Calculated properties

[HSE] Ca2LaBiO6 (R-3), S dopant on an O site (SO), dopant: S, 4.17%: calculated maximum bandgap in the neighbourhood of the Fermi energy = 3.275 eV, calculated energy gap between occupied and unoccupied states = 3.275 eV
[HSE] Cd3Se2Te (Fdd2), neutral Cd vacancy (VCd) (site 2 of 3), 24 atoms/cell: calculated maximum bandgap in the neighbourhood of the Fermi energy = 1.451 eV, calculated energy gap between occupied and unoccupied states = 1.451 eV
[r2SCAN+D3(BJ)] AgNCO (P21/m), S dopant on an O site (SO), substitution level 1/8: calculated maximum bandgap in the neighbourhood of the Fermi energy = 1.794 eV, calculated energy gap between occupied and unoccupied states = 1.794 eV
[HSE] K2ZnSi2O6 (C2221), P dopant on an O site (PO) (site 4 of 4), substitution level 1/24: calculated maximum bandgap in the neighbourhood of the Fermi energy = 2.091 eV, calculated energy gap between occupied and unoccupied states = 2.005 eV, net spin magnetization integrated over the cell = 1 μ_B, maximum local spin moment = 0.410 μ_B
[HSE] MgZn6O7 (Cm): calculated maximum bandgap in the neighbourhood of the Fermi energy = 2.674 eV, calculated energy gap between occupied and unoccupied states = 2.674 eV
[DSH] Mg3Zn4S7 (Cm): calculated maximum bandgap in the neighbourhood of the Fermi energy = 4.599 eV, calculated energy gap between occupied and unoccupied states = 4.599 eV
[HSE] B-tantalum pentoxide (C2/c): calculated maximum bandgap in the neighbourhood of the Fermi energy = 4.729 eV, calculated energy gap between occupied and unoccupied states = 4.729 eV; vs measured: Ta2O5 (phase not stated): band gap = 4.0 eV (n-type)
[GGA-PBEsol] δ-TaNO, neutral Ta vacancy (VTa), 30 atoms/cell (remark: doubtful): calculated maximum bandgap in the neighbourhood of the Fermi energy = 1.149 eV; vs measured: undoped TaNO (P21/c): band gap = 2.4 eV (powder, metal-loaded photocatalyst)
[HSE] Si (C2/m): calculated maximum bandgap in the neighbourhood of the Fermi energy = 0.828 eV, calculated energy gap between occupied and unoccupied states = 0.828 eV; vs measured: Si (cubic, Fd-3m): band gap = 1.12 eV (298 K)
[r²SCAN] In2GaP3 (P-4m2): calculated maximum bandgap in the neighbourhood of the Fermi energy = 1.261 eV, calculated energy gap between occupied and unoccupied states = 1.261 eV
[HSE] Ti4Pt4GeSi3 (R3m): calculated maximum bandgap in the neighbourhood of the Fermi energy = 1.672 eV, calculated energy gap between occupied and unoccupied states = 1.672 eV
[r²SCAN] Sb2Te3 (antimony telluride), Cl dopant on a Te site (ClTe) (3-fold site) in a sheet, substitution level 1/36: calculated maximum bandgap in the neighbourhood of the Fermi energy = 0.806 eV, calculated energy gap between occupied and unoccupied states = 0.000 eV
[GGA-PBEsol] InAl4P3Sb2 (R3m): calculated maximum bandgap in the neighbourhood of the Fermi energy = 0.457 eV, calculated energy gap between occupied and unoccupied states = 0.457 eV
[HSEsol] Ga2AlN3 (P3m1), C dopant on a N site (CN) (site 2 of 6), dopant: C, 16.7% (remark: doubtful): calculated maximum bandgap in the neighbourhood of the Fermi energy = 1.156 eV, net spin magnetization integrated over the cell = 0.120 μ_B, maximum local spin moment = 0.062 μ_B; vs measured: Ga2AlN3 (alloy, P63mc): band gap = 4.09 eV (film, photoluminescence peak)
[r2SCAN-L] Pb8SSe6Te (Cmmm): calculated maximum bandgap in the neighbourhood of the Fermi energy = 0.632 eV, calculated energy gap between occupied and unoccupied states = 0.632 eV
[r2SCAN+rVV10] Mg2CuInS4 (I-42m), Cd dopant on a Cu site (CdCu), substitution level 1/4: calculated maximum bandgap in the neighbourhood of the Fermi energy = 1.193 eV, calculated energy gap between occupied and unoccupied states = 0.000 eV
[HSE] LaCuHf2N4 (Cmcm), As dopant on a N site (AsN) (next to 4 Hf), substitution level 1/16: calculated maximum bandgap in the neighbourhood of the Fermi energy = 0.909 eV, calculated energy gap between occupied and unoccupied states = 0.909 eV
[mBEEF] rock-salt zinc oxide, Se dopant on an O site (SeO), substitution level 1/27: calculated maximum bandgap in the neighbourhood of the Fermi energy = 1.215 eV, calculated energy gap between occupied and unoccupied states = 1.215 eV; vs measured: undoped ZnO (hexagonal): band gap = 3.3 eV (4 K, direct)
[HSE] β-Sr2SiO4 (P21/c), Ge substituting for O (site 3 of 4), 1 in 16: calculated maximum bandgap in the neighbourhood of the Fermi energy = 2.221 eV, calculated energy gap between occupied and unoccupied states = 2.221 eV
[DSH] SrLuCuSe3 (Cmcm), Te dopant on a Se site (TeSe) (5-fold site), substitution level 1/18: calculated maximum bandgap in the neighbourhood of the Fermi energy = 2.266 eV, calculated energy gap between occupied and unoccupied states = 2.266 eV
[MS-B86bl] HgZn4STe4 (Cm): calculated maximum bandgap in the neighbourhood of the Fermi energy = 0.804 eV, calculated energy gap between occupied and unoccupied states = 0.804 eV
[DD-RSH-CAM] Ba2VN3 (Cmcm): calculated maximum bandgap in the neighbourhood of the Fermi energy = 2.380 eV, calculated energy gap between occupied and unoccupied states = 2.380 eV
[r2SCAN+D4] In5GaSe4S2 (P3m1), P dopant on a S site (PS) (site 2 of 2), substitution level 1/6: calculated maximum bandgap in the neighbourhood of the Fermi energy = 0.438 eV, calculated energy gap between occupied and unoccupied states = 0.000 eV
[HSE] SiGe (P1), Ga substituting for Si (site 6 of 7), 1 in 14: calculated maximum bandgap in the neighbourhood of the Fermi energy = 0.759 eV, calculated energy gap between occupied and unoccupied states = 0.000 eV; vs measured: Si0.5Ge0.5 (alloy, amorphous): optical gap = 1.45 eV (film, hydrogenated a-Si,Ge:H, about 50 at.% Ge, glow discharge, Tauc plot)